Computed values

At the GGA-PBE level, Co2 Ge1 V1 (#225) shows an E_form of -0.23 eV per atom.
At the r²SCAN level, Al1 Co1 Cu2 (#99) (remark: doubtful: it includes the strain energy of another functional's geometry) shows an E_form of -0.12 eV per atom.
At the GGA-PBE level, BaMnO3 (Pm-3m) shows an E_form of -2.19 eV per atom.
At the SevenNet-l3i5+D3(BJ) (machine-learned potential) level, Al1 Cu2 O4 Sc1 (#164) shows an E_form of -2.18 eV per atom.
According to PBE+U, Co2 Cs1 O5 Rb3 (#15) has an E_form of -1.52 eV per atom.
At the PBE+U level, Bi1 Cr3 F12 (#229) shows an E_form of -2.91 eV per atom.
According to SevenNet-0 (machine-learned potential), BaFe2P2 (I4/mmm) has an E_form of -0.89 eV per atom.
According to PET-OMat-S (machine-learned potential), B1 Hf4 Mo2 N1 (#164) has an E_form of -0.38 eV per atom.
At the LDA level, ScGd (Pm-3m) (remark: not the ground state) shows an E_form of 0.06 eV per atom.
At the r²SCAN+D3(BJ) level, O4 Sn3 Zn1 (#25) shows an E_form of -1.33 eV per atom.
According to GGA-PBE, S2 Sn1 (#122) (remark: doubtful: it includes the strain energy of another functional's geometry) has an E_form of -0.29 eV per atom. As measured, S2 Sn1 (P-3m1) has a formation enthalpy of -153 kJ/mol.
At the LDA level, O3 Sr1 Ti1 (#99) shows an E_form of -3.54 eV per atom. In the lab, O3 Sr1 Ti1 (Pm-3m) shows a formation enthalpy of -1672.4 kJ/mol (298 K).